compound  symmetry  case  functional  remark  result  experimental value
Hf1 O8 Ti1 V2  Cmm2  -  PBE  -  lattice constant a 6.526 Å; lattice constant b 6.651 Å; lattice constant c 6.045 Å; density 5.775 g/cm³; mean distance to the nearest neighbour 1.897 Å  -
barium zinc tungstate (Ba₂ZnWO₆)  Fm-3m  +1.2% uniaxial deformation along [110]  PBEsol  without LO-TO splitting  highest zone-center phonon 807 cm-1  unstrained Ba2ZnWO6 (Fm-3m): highest zone-centre phonon 822 cm⁻¹ (powder, Raman)
Ge2 Si1  P3m1  -  PBEsol  -  volume 22.5 Å³/atom  -
Yb2SnTiO6  P4/mmm  -  MACE-MPA-0 (machine-learned potential)  -  lowest optical phonon at the zone centre (negative if imaginary) -166.0 cm⁻¹  -
Br1 Cl1 In2 O2  Pmm2  [100]–[001] shear strain: +1.5%  PBE0@PBE  -  theoretical band gap 3.89 eV  -
marcasite ferrous disulfide  -  ε_biax = +2% in the (001) plane  GW (G0W0 from PBEsol)  doubtful: the step to a band edge, which was taken from another method's bands, may not hold here  theoretical band gap 0.71 eV  -
In2 P1 Sb1  P-4m2  [100]–[001] shear strain: +3.6%  PBE+D3(BJ)  -  energy relative to the unstrained cell 3.633 meV/atom; shear stress 1.091 GPa  -
F7 Li2 Ni2  Ima2  -  PBE+U  -  magnetic moment 0.09 μB/atom  -
Hf1 O8 Ti3  Pmmm  -  PBEsol  -  formation energy -3.23 eV/atom  -
Li2 Na2 Se1 Te1  P4mm  -  LDA  -  theoretical smallest direct gap 2.020 eV  -
nickel disilicide (NiSi₂)  I4/mcm  ε_biax = +1.6% in the (001) plane  PBEsol  -  volume 12.5 Å³/atom  unstrained NiSi2 (Fm-3m): volume 13.17 Å³/atom (diffraction)
copper thiogallate (CuGaS₂)  P3m1  ε_biax = -1% in the (0001) plane  PET-OMat-S (machine-learned potential)  -  energy relative to the unstrained cell 1.734 meV/atom; mean in-plane stress, positive in tension -1.442 GPa  -
Ca1 Eu1  P4/mmm  -  r2SCAN  not the ground state  lowest optical phonon at the zone centre (negative if imaginary) 89.59 cm⁻¹  -
S1 Se1 Sn2  Pmm2  ε_biax = -1% in the (001) plane  PBE  -  volume 26.5 Å³/atom  -
Ge1 Si3 W2  Pm  -  RPBE  -  density of states within about 0.4 eV of the Fermi level 0.152 states/eV per atom  -
Br1 Li1 O4  -  2D sheet  PBE+D3(BJ)  -  ionization potential 8.26 eV  -